DFT results

PtAuZn2Ge2 in #166
functional: RPBE
average DOS within approximately ±0.2 eV of the Fermi level: 0.344 states/eV per atom

Nb2WMoSe8 in Imm2
functional: LDA
average DOS within approximately ±0.4 eV of the Fermi level: 0.425 states/eV per atom

Sr3P4 in #43, uniaxially strained by +1.5% along [001]
functional: PET-OMAD-S (machine-learned potential)
strain energy Es: 1.305 meV per atom
uniaxial stress σ (positive in tension): 1.094 GPa

NbW3S7Se in #6
functional: GFN1-xTB (tight binding)
volume per atom: 17.0 Å³/atom

sodium yttrium tetrafluoride in #166
functional: HSE06@PBE
theoretical min. direct gap: 9.287 eV

CdZnPBr in #8
functional: LDA
average DOS within approximately ±0.4 eV of the Fermi level: 0.087 states/eV per atom

ordered Mg0.5Zn0.5O in #166
functional: GGA-PBE
remark: without LO-TO splitting
top zone-centre optical mode: 527 1/cm

ReSeTe, free-standing 2D crystal
functional: GGA-PBE
average DOS within approximately ±0.2 eV of the Fermi level: 0.866 states/eV per atom

BaSrZrSnO6 in #123
functional: HSE06@PBE
remark: doubtful: the step to a band edge, which was taken from another method's bands, may not hold here
theoretical electronic band gap: 3.67 eV

Sc2Ge2Te5 in P-3m1
functional: GW (G₀W₀@PBE)
theoretical electronic band gap: 1.13 eV

platinum in #225, under biaxial strain of +2.4% in the (111) plane
functional: LAK
volume per atom: 16.3 Å³/atom
measured: unstrained Pt (Fm-3m): volume = 15.09 Å³/atom (diffraction)

Nb6As5P in #5
functional: r²SCAN
formation energy per atom: -0.82 eV per atom

InGa2Al3N6 in #156, uniaxially strained by -2% along [0001]
functional: HSE06@PBE
theoretical min. direct gap: 2.499 eV

hexagonal lithium iodide
functional: r2SCAN+D3(BJ)
C33: 27.56 GPa
C44: 4.96 GPa
ν_VRH: 0.356
longitudinal wave speed cL in a polycrystal: 2.662 km s⁻¹
transverse sound velocity vt of the polycrystalline aggregate: 1.260 km s⁻¹
Debye temperature from elastic constants: 133.0 K
measured: LiI (Fm-3m): longitudinal speed of sound = 2.846 km/s (isotropic speed), transverse speed of sound = 1.608 km/s (isotropic speed); LiI (rock salt, Fm-3m): Poisson's ratio = 0.261 (single crystal, 295 K, Hill average of single-crystal constants, ultrasonic pulse), Debye temperature = 179.8 K (single crystal, 295 K, from elastic constants, from Hill average velocities, ultrasonic pulse)

Ag2CdSn in #156
functional: PBEsol+D3(BJ)
average DOS within approximately ±0.2 eV of the Fermi level: 0.352 states/eV per atom
average vF: 8.837 10⁵ m/s

AgCuAu in #107
functional: PET-OMAD-S (machine-learned potential)
Hill-averaged shear modulus GH: 39.16 GPa
Young's modulus (Voigt–Reuss–Hill average): 107.4 GPa
C11: 201.0 GPa
C12: 101.2 GPa
C13: 124.0 GPa
C33: 157.9 GPa

In4Ga2Se5S, free-standing 2D crystal
functional: PBE0@PBE
remark: doubtful
VBM depth below vacuum: 6.81 eV

Ta2WGe6 in C222
functional: PET-MAD-S 1.6 (machine-learned potential)
bulk modulus: 151 GPa

Fe5Co2Pt2Pd in #123
functional: GGA-PBEsol
ρ: 11.99 g/cc
mean nearest-neighbour distance: 2.532 Å
a-axis lattice constant: 2.693 Å
unit-cell parameter c: 17.06 Å
average distance from the Pd site to its 12 nearest neighbors: 2.662 Å

NiSnS3 in #160
functional: r2SCAN+rVV10
theoretical electronic band gap: 0.00 eV

V2CN in P4/mmm
functional: GFN1-xTB (tight binding)
remark: without LO-TO splitting
top zone-centre optical mode: 489 1/cm

PtAgCuAl in #47
functional: SCAN
average DOS within approximately ±0.2 eV of the Fermi level: 0.339 states/eV per atom
average vF: 7.555 10⁵ m/s

zincblende gallium monophosphide in #216, under biaxial strain of -1% in the (110) plane
functional: revPBE
effective mass of electrons: 0.35 m_e
measured: GaP (F-43m): electron mass = 0.25 m_e (n-type, cyclotron mass, B along [100], pulsed-field cyclotron resonance)

monoclinic strontium acetylide
functional: GGA-PBE
volume per atom: 19.6 Å³/atom
measured: volume = 19.25 Å³/atom (diffraction)